1. NiCuTe [No. 129]: PBEsol volume 15.5 Å³/atom
2. ordered BaFeRhSb$_{0.5}$As$_{1.5}$ [No. 5]: r2SCAN+rVV10 volume 21.2 Å³/atom
3. Ag$_2$ZnSiS$_2$Te$_2$ [No. 42]: r2SCAN volume 25.2 Å³/atom
4. La$_4$Zr [No. 166], P = 2 GPa: optB88-vdW volume 32.5 Å³/atom
5. Fe$_2$RuAl$_3$ [No. 123]: r2SCAN (remark: doubtful: it relaxed to a cell whose proportions differ from the given one's by over 8%) volume 12.8 Å³/atom
6. BaTiN2 [I-42d]: r2SCAN+D3(BJ) volume 16.8 Å³/atom
7. CuAu$_2$InSb$_2$ [No. 115]: r2SCAN volume 22.8 Å³/atom
8. BaIr$_2$Si$_2$ [No. 139]: TM volume 19.6 Å³/atom
9. AgCl4In [I-4], at 3 GPa: HSE06 volume 26.2 Å³/atom
10. Ba$_3$Sb$_2$O$_8$ [No. 166], -1.2% (0001) biaxial strain: PET-OMat-S (machine-learned potential) volume 18.0 Å³/atom
11. zinc blende MgTe, +0.8% (001) biaxial strain: MACE-MPA-0+D3(BJ) (machine-learned potential) volume 32.9 Å³/atom; vs experiment: unstrained MgTe (P63mc): volume = 32.42 Å³/atom (diffraction)
12. Nb$_3$Mo$_3$AgAl [No. 146]: MACE-MPA-0 (machine-learned potential) volume 16.6 Å³/atom
13. CsNa2CuO2 [I4/mmm]: SevenNet-l3i5 (machine-learned potential) volume 18.6 Å³/atom
14. Pt$_2$AuCu [No. 123]: r2SCAN volume 15.0 Å³/atom
15. ZrMoS$_4$ [No. 59], +2.4% strain applied along the [100] axis: r2SCAN+D3(BJ) volume 20.1 Å³/atom
16. ordered In$_{0.25}$Ga$_{0.25}$Al$_{0.5}$P$_{0.5}$Sb$_{0.5}$ [No. 3], +1.2% (001) biaxial strain: r2SCAN volume 26.2 Å³/atom